Computed values

With HSE06@PBE, we obtain for MgZn2O3 (magnesium zinc oxide) (P3m1) (4 GPa) a computed direct band gap of 3.037 eV. When MgZn2O3 (alloy, P63mc) is measured, the band gap is 3.99 eV (film, optical transmission). Calculations on MgHgSeTe (Pmm2) with GW (G0W0 from PBE) yield a computed direct band gap of 1.045 eV. With HSE06@PBE, we obtain for LuYSi2O7 (C2) ((001) in-plane biaxial strain of -0.8%) a computed direct band gap of 6.600 eV. With PBE+D3, we obtain for In2GaAlO6 (R3) (at 2 GPa) a computed direct band gap of 2.124 eV. With LDA, we obtain for rhombohedral Al4C3 (R-3m) (-1.5% biaxial strain in the (0001) plane) a computed direct band gap of 2.008 eV. With GLLB-SC, we obtain for CdZn3O4 (cadmium zinc oxide) (P3m1) a computed direct band gap of 1.422 eV. When CdZn3O4 (alloy, P63mc) is measured, the band gap is 2.46 eV (film, near-band-edge luminescence). With PBE+D3(BJ), we obtain for PbSnAs2 (lead tin arsenide) (R3m) ((0001) in-plane biaxial strain of -0.8%) a computed direct band gap of 0.341 eV. Calculations on LiBiO3 (lithium bismuthate) (R-3c) ((0001) in-plane biaxial strain of -2%) with PBE yield a computed direct band gap of 0.787 eV. Measurements on unstrained LiBiO3 (Pccn) find an optical gap of 1.7 eV (diffuse reflectance). With HSE06@PBE, we obtain for Li2TaNbO6 (lithium tantalum niobium oxide) (R-3) ([1-100] axis strained uniaxially by +1%) a computed direct band gap of 4.899 eV. With PBE0, we obtain for AgBiV4O12 (silver bismuth vanadium oxide) (P-1) (5 GPa) a computed direct band gap of 2.558 eV. Calculations on cubic lithium sulfide ((110) in-plane biaxial strain of +3.6%) with PBE0@PBE yield a computed direct band gap of 5.498 eV. Calculations on Al4Sb3Bi (P-4m2) (in the unit cell of Ga4Sb3Bi) with PW91 yield a computed direct band gap of 0.693 eV. With PBE, we obtain for Y2ScInN4 (I-4m2) (+1.5% biaxial strain in the (001) plane) a computed direct band gap of 0.845 eV. With revPBE, we obtain for 6H-silicon carbide (P63mc) (relaxed from P63mc polymorph 2) a computed direct band gap of 3.139 eV. Experiment gives SiC (cubic, F-43m) a smallest direct gap of 6.0 eV (300 K). Calculations on h-boron nitride (P63/mmc) ((0001) in-plane biaxial strain of -1.2%) with LDA yield a computed direct band gap of 3.576 eV. Experiment gives BN (hexagonal (layered), P63/mmc) a smallest direct gap of 6.42 eV (film, 300 K, photocurrent excitation spectroscopy). Calculations on RbOH (rubidium hydroxide) (Cmcm) (applied [010]–[001] shear of +1.5%) with optB86b-vdW yield a computed direct band gap of 3.250 eV. Calculations on Li6NBr3 (I4/m) with PW91 yield a computed direct band gap of 2.342 eV. With PBE0@PBE, we obtain for Ba3Sn2 intermetallic (P43212) (+1% [001] uniaxial strain, lateral dimensions fixed) a computed direct band gap of 1.619 eV. Calculations on MnZrO3 (R3c) (-1% biaxial strain in the (0001) plane) with PBE yield a computed direct band gap of 1.962 eV. Calculations on CaSrHf2O6 (P4/mmm) (at 3 GPa) with PBE yield a computed direct band gap of 4.054 eV. Calculations on Ga3InTe2Se2 (P3m1) with PBE+D3(BJ) (remark: doubtful: the gap is so narrow that the bands may be crossed or inverted) yield a computed direct band gap of 0.055 eV. With mBJ, we obtain for CdZnS2 (R3m) (-3% biaxial strain in the (0001) plane, other dimensions held) a computed direct band gap of 2.861 eV. Calculations on Mg3P2 (magnesium phosphide) (P-3m1) with GW (G0W0 from PBE) yield a computed direct band gap of 2.531 eV. In the lab, Mg3P2 (Ia-3) shows a band gap of 1.6 eV (approximate value). Calculations on H2CdO2 (P-3m1) (-2.4% biaxial strain in (0001), no Poisson relaxation) with GW (G0W0 from PBE) yield a computed direct band gap of 3.905 eV. With LDA, we obtain for Sn4Ge4Se7Te (Pm) ([100] axis strained uniaxially by +3%) a computed direct band gap of 0.766 eV. Calculations on RbLi2CuO2 (rubidium lithium copper oxide) (I4mm) with PBEsol yield a computed direct band gap of 3.038 eV. With PBEsol0, we obtain for TiSiO4 (titanium orthosilicate) (P2) a computed direct band gap of 6.330 eV. Calculations on corundum-type indium oxide (R-3c) (+3.6% biaxial strain in (0001), no Poisson relaxation) with HSE06@PBE yield a computed direct band gap of 1.939 eV. In experiments on unstrained In2O3 (Ia-3), the band gap is 2.61 eV. With HSE06, we obtain for HfSi5N8 (I-4) a computed direct band gap of 4.760 eV. With GW (G0W0 from PBEsol), we obtain for hexagonal potassium antimonide a computed direct band gap of 0.750 eV. Experimentally, it has a band gap of 1.1 eV (hexagonal, n-type photocathode). Calculations on zinc-blende GaAs (F-43m) with LDA yield a computed direct band gap of 0.428 eV. Experimentally, it has a band gap of 1.5 eV (300 K). Calculations on SnPSe3 (C2/m) with TASK yield a computed direct band gap of 1.413 eV. Measurements on SnPSe3 (Pc) find a band gap of 2.0 eV (77 K).